Simulation summary

Task: estimate the PBEsol result for AlCu2Ag (P-6m2).
Answer: lowest Γ-point phonon frequency excluding acoustic modes (imaginary reported as negative) 76.61 cm-1

Q: What does PBEsol give for YScO3 (P3m1) (remark: doubtful: the cell is unstable against strain in DFT)?
A: The elastic tensor component C11 is 261.6 GPa, the elastic tensor component C12 is 163.2 GPa, the elastic tensor component C13 is 105.1 GPa, the elastic tensor component C33 is 178.7 GPa and the elastic tensor component C44 is 84.88 GPa.

Task: estimate the PBEsol result for ordered In0.625Al0.375P0.5As0.5 (Cm).
Answer: computed energy band gap 0.64 eV

In experiments on unstrained CsMgCl3 (P63/mmc), the band gap is 8.5 eV.
Q: What does HSE06@PBE give for hexagonal CsMgCl3 (P63/mmc) (-2.4% biaxial strain in the (0001) plane)?
A: The computed energy band gap is 6.59 eV.

Task: estimate the SevenNet-l3i5 (machine-learned potential) result for ZrAl2BaO6 (P4/mmm).
Answer: G_VRH 105.8 GPa, E_Hill 267.0 GPa, elastic tensor component C11 277.8 GPa, elastic tensor component C12 160.6 GPa, elastic tensor component C13 113.6 GPa and elastic tensor component C33 347.9 GPa

Task: estimate the PBE result for alpha-zinc phosphide (P42/nmc) (+1.6% uniaxial strain along [100]) (remark: doubtful: the gap is so narrow that the bands may be inverted).
Answer: hole effective mass m_h* harmonically averaged over directions 0.194 m_0

Task: estimate the PBE+U result for Al2NiF9 (Cmcm).
Answer: E_form -3.21 eV/atom

Q: What does r2SCAN give for antiperovskite Sr3PbO (Pm-3m)?
A: The E_form is -1.69 eV/atom.

As measured, K3Bi (P63/mmc) has a volume of 45.17 Å³/atom (diffraction).
Task: estimate the CHGNet 0.3.0+D3(BJ) (machine-learned potential) result for hexagonal potassium bismuthide (P63/mmc).
Answer: mean atomic volume 43.4 A^3/atom

Q: What does rSCAN give for a sheet of GaSbSe2Te?
A: The computed smallest valence-to-conduction band gap at the same k-point is 1.053 eV.

Q: What does r2SCAN give for ordered MgS0.5Se0.5 (P3m1)?
A: The hole effective mass m_h* harmonically averaged over directions is 0.838 m_0.

Task: estimate the PBE+U result for Ca2FeF6 (Cmce).
Answer: E_form -3.67 eV/atom

Q: What does EAM (force field) give for NiPdCoFe (Pmmm)?
A: The lowest Γ-point phonon frequency excluding acoustic modes (imaginary reported as negative) is 150.0 cm-1.

Q: What does PBEsol give for NiZrGe2Si2 (F222)?
A: The mean atomic volume is 15.3 A^3/atom.

Task: estimate the rSCAN result for TaTi (Cmmm).
Answer: mean atomic volume 17.5 A^3/atom

Q: What does PBE give for ordered Hf0.25Ti0.75O2 (Cm) (-1.5% biaxial strain in the (100) plane) (remark: doubtful)?
A: The hole effective mass m_h* harmonically averaged over directions is 3.810 m_0.